Computed values

At the PBEsol level, As3Sb in Pm (under 2 GPa) shows a minimum optical phonon frequency ω_min at the Γ point (imaginary modes negative) of 61.61 cm^-1.

According to r²SCAN, WTi3O8 in Cm (-2.4% (001) biaxial strain) (remark: doubtful: the cell's symmetry or starting geometry may have kept it from a lower structure) has a mean atomic volume of 11.4 Å^3/atom.

At the r²SCAN level, Ta2Nb2VMoN6 in P-6 shows a mean atomic volume of 11.0 Å^3/atom.

Experiment gives unstrained CdS (sphalerite, F-43m) a band gap of 2.42 eV (298 K). According to TPSS, zinc-blende CdS (-2% (001) biaxial strain) has a computed bandgap energy of 1.31 eV.

According to PBE, Li4H3O3I in P21/m (fixed Li4H3O3Br cell) has a minimum optical phonon frequency ω_min at the Γ point (imaginary modes negative) of 54.50 cm^-1, an average ε_∞ of 2.725 and an orientationally averaged refractive index in the long-wavelength limit of 1.651.

In the lab, unstrained CoSi2 (Fm-3m) shows a volume of 12.87 Å³/atom (diffraction). According to AM05, fluorite-type CoSi2 in Fm-3m (-1.5% (001) biaxial strain) has a mean atomic volume of 12.3 Å^3/atom.

At the PET-OMat-S (machine-learned potential) level, Ga3PAs2 in P3m1 (under 4 GPa) shows a mean atomic volume of 21.6 Å^3/atom.

According to PBE, CdHgS2 in P-4m2 has a mean atomic volume of 26.7 Å^3/atom.

According to PBEsol, CsYCdSe3 in Cmcm (+1.2% [010]/[001] shear strain) has a mean nearest-neighbor separation of 2.816 Å, a distance from cadmium to the closest atom in its first coordination shell of 2.588 Å and a longest Cd bond length in the first coordination shell of 2.660 Å.

At the PBEsol level, SnTi2SiO8 in Cmm2 shows an effective mass of electrons of 1.54 m_0.

According to LDA, MgZnSe2 in P3m1 has a minimum optical phonon frequency ω_min at the Γ point (imaginary modes negative) of 49.36 cm^-1.

At the PBEsol level, LaIn3 in Pm-3m shows a DOS near E_F (about ±0.2 eV) of 0.525 states/eV per atom, a Voigt–Reuss–Hill shear modulus of 33.04 GPa, a Hill Young's modulus E_H of 83.50 GPa, an elastic stiffness coefficient c11 of 97.84 GPa, an elastic stiffness coefficient c12 of 39.40 GPa and an elastic stiffness coefficient c44 of 35.86 GPa.